| Compound | Space group | System | Method | Remark | Result | experiment |
|---|---|---|---|---|---|---|
| H1 Rh1 S2 | Pmn2₁, no. 31 | - | rVV10 | - | volume 16.3 Å³/atom | - |
| CaPdZnGa2 | I-4m2 | - | HSE06 hybrid DFT | - | calculated band gap 0.00 eV | - |
| Cu2 Ga1 Sn1 Sr1 | Imm2, no. 44 | - | DFT (PBEsol) | - | density of states within about 0.2 eV of the Fermi level 0.484 states/eV per atom; shear modulus (Hill average) 31.31 GPa; Young's modulus (Hill average) 81.75 GPa; Poisson's ratio (Hill average) 0.305; longitudinal speed of sound in a polycrystal 4.071 km/s; transverse speed of sound in a polycrystal 2.155 km/s | - |
| Ag1 Ti3 | Pm3̄n, no. 223 | - | DFT (PBEsol) | - | density of states within about 0.4 eV of the Fermi level 1.244 states/eV per atom; highest zone-centre vibration of the computed cell 300.4 cm⁻¹ | - |
| ordered In₃SbSe₀.₅S₁.₅ | Amm2, no. 38 | - | r2SCAN meta-GGA | - | formation energy -0.43 eV/atom | - |
| InGa3Al2P2As4 | P1 | - | DFT (PBEsol) | - | bulk modulus 72 GPa | - |
| Al3 Ni2 | Immm, no. 71 | biaxial ε_∥ = +1%, (100) plane | PET-MAD-S 1.6 (machine-learned potential) | without LO-TO splitting | highest zone-center phonon 355 cm-1 | - |
| Ta3Ru | Pm-3n | on the lattice of Mo3Ru | DFT (PBEsol) | - | electron-phonon coupling constant λ 0.387; electrons' mean free path at 300 K 6.008 nm | - |
| Ga2 O7 Si2 | Fd3̄m, no. 227 | - | r2SCAN meta-GGA | - | lowest optical phonon at the zone centre (negative if imaginary) -123.0 cm⁻¹ | - |
| As1 Ba1 O8 P1 Zr1 | Cm, no. 8 | biaxial ε_∥ = -0.8%, (001) plane | DFT (PBEsol) | - | calculated smallest direct gap 4.138 eV | - |
| ZrCo2Sb2 | I4/mmm | - | r²SCAN+rVV10 | - | calculated band gap 0.00 eV | - |
| Cs1 Mg1 P1 | P4/nmm, no. 129 | - | DFT (PBEsol) | without LO-TO splitting | highest zone-center phonon 329 cm-1 | - |
| SrRh2As2 | I4/mmm | +3.6% uniaxial strain along [001], other dimensions held | r2SCAN meta-GGA | - | density of states within about 0.2 eV of the Fermi level 0.612 states/eV per atom; energy relative to the unstrained cell 6.851 meV/atom; uniaxial stress, positive in tension 3.035 GPa | - |
| zincblende GaSb | - | biaxial ε_∥ = -2%, (001) plane | r²SCAN+D4 | - | calculated band gap 0.57 eV | unstrained GaSb (sphalerite, F-43m): band gap 0.68 eV (298 K) |
| C1 N2 Ta1 Ti2 | Cm, no. 8 | - | HSE06 hybrid DFT | - | calculated band gap 0.00 eV | - |
| Cl6 Mo1 Na1 | R3̄, no. 148 | - | DFT-LDA | - | volume 22.4 Å³/atom | - |
| Hf1 N4 Nb1 Zr2 | Pmmm, no. 47 | - | GAM | - | volume 11.8 Å³/atom | - |
| Cu2 Hg1 Se3 Sn1 Te1 | Cm, no. 8 | biaxial ε_∥ = -1%, (010) plane | PET-OMAD-S (machine-learned potential) | - | lowest optical phonon at the zone centre (negative if imaginary) 30.69 cm⁻¹ | - |
| Br2 I2 O1 Rb1 Ta1 | C2, no. 5 | - | SevenNet-l3i5+D3(BJ) (machine-learned potential) | - | transverse speed of sound in a polycrystal 1.366 km/s; elastic Debye temperature 144.3 K | - |
| Ga4AlAs5 | R3m | - | r2SCAN meta-GGA | - | calculated band gap 1.13 eV | Al0.2Ga0.8As (alloy, F-43m): band gap 1.76 eV (film, low temperature, -400 mV bias, photocurrent onset) |
| C54 TiGe2 | Fddd | - | r2SCAN meta-GGA | - | density of states within about 0.2 eV of the Fermi level 0.337 states/eV per atom | - |
| Ag1 Li2 Sn1 | F4̄3m, no. 216 | - | HSE06 hybrid DFT | - | calculated band gap 0.00 eV | - |
| Ba2 La1 O6 Ru1 | R3̄, no. 148 | - | r²SCAN+SOC | not the ground state | largest spin moment on one atom 2.079 μB; largest orbital moment on one atom, in size 0.024 μB | Ba2 La1 O6 Ru1 (P-1): ordered moment 1.96 μB (powder, for Ru, neutron diffraction) |
| Al2 Ga3 N4 Sb1 | R3m, no. 160 | - | DFT (PBEsol) | doubtful | density of states within about 0.2 eV of the Fermi level 0.139 states/eV per atom | - |
| Co2 Ni1 Pt1 | I4/mmm, no. 139 | biaxial ε_∥ = -1%, (100) plane | PBEsol+DMFT | - | largest lasting moment of a d shell in the paramagnet 1.212 μB; largest instantaneous moment of a d shell 1.766 μB; mass enhancement of the quasiparticles 2.783 | - |
| ordered BaGaTa₀.₅Nb₀.₅O₅ | P1̄, no. 2 | - | DFT (PBEsol) | - | static dielectric constant 29.2 | - |
| Mo5 Si4 Ti1 | P4/mmm, no. 123 | - | DFT (PBEsol) | - | elastic constant C33 335.3 GPa; elastic constant C44 43.16 GPa; Poisson's ratio (Hill average) 0.365; longitudinal speed of sound in a polycrystal 6.285 km/s; transverse speed of sound in a polycrystal 2.901 km/s; elastic Debye temperature 402.3 K | - |
| S5 Se1 Sn1 Ti2 | P3m1, no. 156 | - | PBEsol+DMFT | - | largest lasting moment of a d shell in the paramagnet 0.000 μB; largest instantaneous moment of a d shell 1.451 μB; mass enhancement of the quasiparticles 1.032 | - |
| In2 Rh1 | P4/mmm, no. 123 | - | DFT (PBEsol) | - | elastic Debye temperature 282.3 K | - |
| LiNbO3-type MgTiO3 | R3c | - | HISS | - | shear modulus (Hill average) 101.9 GPa; Young's modulus (Hill average) 259.6 GPa; elastic constant C11 364.9 GPa; elastic constant C12 138.8 GPa; elastic constant C13 105.3 GPa; elastic constant C33 308.5 GPa | - |
| CsRbOsO2F4 | Cm | -1.5% biaxial strain in the (001) plane | DFT (PBEsol) | - | lowest optical phonon at the zone centre (negative if imaginary) 49.15 cm⁻¹ | - |
| HfTaNbC3 | Imm2 | -0.5% uniaxial strain along [100] | r²SCAN+D3(BJ) | - | density of states within about 0.2 eV of the Fermi level 0.281 states/eV per atom | - |